Calculated properties

Formula & Space group & observed & Method & Result \\
\hline
Tl3Zn2MnF9 & P-3m1 & - & r2SCAN+U & mean atoms-in-molecules (AIM) charge on Tl 0.88 e; mean atoms-in-molecules (AIM) charge on Zn 1.51 e; mean atoms-in-molecules (AIM) charge on Mn 1.65 e; mean atoms-in-molecules (AIM) charge on F -0.81 e \\
tetragonal Li$_{3}$PuO$_{4}$ & I4/mmm & - & r2SCAN+U & Pu–O nearest-neighbor distance 1.96 Å; Li–O nearest-neighbor distance 2.07 Å \\
TlPuF4 & P4/mmm & - & r2SCAN+U & E$_{f}$ -3.42 eV atom⁻¹ \\
monoclinic CsRbRu$_{2}$S$_{4}$ & Cm & - & hybrid DFT (HSE06) & highest Ru on-site moment magnitude within atom-centered spheres 1.22 μ_B \\
hexagonal Ba$_{2}$Sr$_{3}$In$_{5}$Sn & P-6m2 & - & DFT (r2SCAN) & mean atoms-in-molecules (AIM) charge on Ba 1.12 e; mean atoms-in-molecules (AIM) charge on Sr 1.30 e; mean atoms-in-molecules (AIM) charge on In -0.78 e; mean atoms-in-molecules (AIM) charge on Sn -2.26 e \\
tetragonal ScHfInAl & P4mm & - & DFT (r2SCAN) & magnetic moment per atom 0.14 μB/atom \\
tetragonal Sc$_{4}$NbRu$_{5}$ & P4/mmm & - & DFT (r2SCAN) & real part ε$_{1}$ of the complex permittivity for 633 nm light 2.1; imaginary part of the relative permittivity at 633 nm 18 \\
C12H32Cl2MgN4O6 & P-1 & - & r2SCAN+rVV10 & shear modulus 5.5 GPa; elastic modulus (E) 14.5 GPa; Poisson's ratio 0.33; volumetric mass density 1.39 g/cm^3; bulk modulus (K) 13.5 GPa; A$_{U}$ 4.8 \\
tetragonal CaVNiAs$_{2}$ & I-4m2 & - & DFT (r2SCAN) & magnetic moment per atom 0.00 μB/atom \\
monoclinic Mg$_{8}$Pt$_{2}$Ag & C2/m & - & DFT (r2SCAN) & Mg–Pt nearest-neighbor distance 2.62 Å; Mg–Ag nearest-neighbor distance 2.84 Å \\
orthorhombic NaCuUSe$_{3}$ & Cmcm & - & DFT (r2SCAN) & N$_{V}$ (300 K) 1.4e+20 per cm³; E(VB) − E(VB−1) in the spin channel of the valence-band maximum 0.02 eV; magnitude of the VBM offset between spin channels 0.53 eV \\
monoclinic Tl$_{2}$ThSnTe$_{4}$ & P2/m & - & r2SCAN+rVV10 shifted to the HSE06 gap & calculated offset of the absorption onset above the band gap 0.58 eV; direct absorption onset at α = 10 μm⁻¹ 2.07 eV; direct absorption coefficient at 589 nm 13 per μm; ideal solar conversion efficiency of a 0.5 micron thick PV cell without phonon-assisted absorption 19.7 % \\
tetragonal BaAu$_{2}$Sn$_{2}$ & I4/mmm & - & DFT (r2SCAN) & E$_{f}$ -0.59 eV atom⁻¹ \\
Ca3Mg4Sn4 & Immm & - & DFT (r2SCAN) & tin 5s occupation number per atom 1.7; occupied Sn 5s band center relative to the Fermi level -7.72 eV; tin 5p occupation number per atom 4.3; occupied Sn 5p band center relative to the Fermi level -2.34 eV \\
rhombohedral Ac$_{6}$SbO$_{12}$ & R-3 & - & DFT (r2SCAN) & T$_{Curie}$ 66 K; mean-field critical temperature 91 K; Curie-Weiss temperature θ$_{CW}$ 91 K; magnon band width 577 meV \\
tetragonal CsMnSb & P4/nmm & - & r2SCAN+rVV10 & electron effective mass in the ab plane 0.38 mₑ; effective mass of electrons along the crystallographic c axis 1.2 mₑ \\
orthorhombic La$_{3}$Ni$_{2}$Sn$_{3}$ & Cmcm & - & DFT (r2SCAN) & Im ε$_{inter}$ at ħω = 0.5 eV 39; Im ε$_{inter}$ at ħω = 0.75 eV 33; Im ε$_{inter}$ at ħω = 1 eV 25; Im ε$_{inter}$ at ħω = 1.25 eV 19; Im ε$_{inter}$ at ħω = 1.5 eV 19; Im ε$_{inter}$ at ħω = 2 eV 18 \\
SrPtSb-type BaPtAs & - & - & r2SCAN+rVV10 & volume-normalised absorption cross-section of a small spherical particle in water over 400–700 nm 29 μm²/μm³; volume-normalised absorption cross-section of a small spherical particle in water over 700–1350 nm 4.9 μm²/μm³ \\
orthorhombic CsNa$_{2}$CuO$_{2}$ & Pnnm & - & DFT (r2SCAN) & energy above the hull (EAH) 3 meV/atom; cohesive energy of the solid 3.28 eV atom⁻¹; volumetric mass density 4.03 g/cm^3 \\
orthorhombic In$_{3}$Sn & Immm & - & DFT (r2SCAN) & mean Bader atomic volume of indium 26.2 Å^3; mean Bader atomic volume of tin 28.4 Å^3 \\
triclinic C$_{6}$H$_{6}$N$_{4}$O$_{3}$Pb & P-1 & - & r2SCAN+rVV10 & Pb–N nearest-neighbor distance 2.46 Å \\
hexagonal CaAgSb & P6$_{3}$mc & - & r2SCAN+rVV10 & silver 4d occupation number per atom 9.9; occupied Ag 4d band centre relative to the VBM -5.55 eV; antimony 5s occupation number per atom 1.7; occupied Sb 5s band centre relative to the VBM -10.00 eV; antimony 5p occupation number per atom 4.6; occupied Sb 5p band centre relative to the VBM -2.96 eV \\
Cu$_{2}$MnAl Heusler alloy & Fm-3m & bulk modulus 109.9 GPa (300 K, from the elastic constants measured by Michelutti et al.) & DFT (r2SCAN) & bulk modulus B 131 GPa \\
ThCoBN & P4/nmm & - & DFT (r2SCAN) & electric field gradient V$_{zz}$ at Th -9.51 ×10²¹ V/m²; asymmetry parameter η of the Th EFG tensor 0.00; absolute value of eQV_zz/h at the thorium nucleus 715 MHz; highest NQR transition frequency for Th 215 MHz; electric field gradient V$_{zz}$ at Co 0.35 ×10²¹ V/m²; asymmetry parameter η of the Co EFG tensor 0.00 \\
LaIn7 & Fm-3m & - & DFT (r2SCAN) & C11 62.4 GPa; C12 38.1 GPa; C44 20.8 GPa \\
monoclinic Y$_{4}$GeAsS$_{2}$ & P2/m & - & DFT (r2SCAN) & V/N 23.3 A^3/atom \\
orthorhombic MgAg$_{14}$Sb & Amm2 & - & DFT (r2SCAN) & absolute value of eQV_zz/h at the antimony nucleus 138 MHz; highest NQR transition frequency for Sb 40.7 MHz \\
orthorhombic ScPtZn$_{2}$ & Pmmn & - & DFT (r2SCAN) & C44 78.2 GPa; C55 28.4 GPa; C66 56.7 GPa \\
tetragonal Ce$_{2}$Ni$_{3}$PtSi$_{4}$ & P-4m2 & - & DFT (r2SCAN) & Ni–Si nearest-neighbor distance 2.33 Å; Pt–Si nearest-neighbor distance 2.42 Å; Ce–Si nearest-neighbor distance 3.08 Å \\
Sc2V4Al3C3 & C2/c & - & DFT (r2SCAN) & ρλ figure of merit along the worst transport axis 27.5 ×10⁻¹⁶ Ω m²; spin polarization of the current 1 % \\
orthorhombic Ti$_{6}$Mn$_{5}$Au & Immm & - & DFT (r2SCAN) & Ti–Mn nearest-neighbor distance 2.60 Å; Ti–Au nearest-neighbor distance 2.76 Å \\
hexagonal BaPd$_{6}$As$_{4}$ & P-6m2 & - & DFT (r2SCAN) & ħω_p (intraband, unscreened) 3.77 eV; smallest eigenvalue of the unscreened plasma frequency tensor 3.43 eV; lowest plasmon frequency 14.25 eV; plasmonic quality factor −ε$_{1}$/ε$_{2}$ at 633 nm 0.38; solar absorptance α$_{s}$ (opaque) 41 %; visible light transmittance of a 10 nm film 39 % \\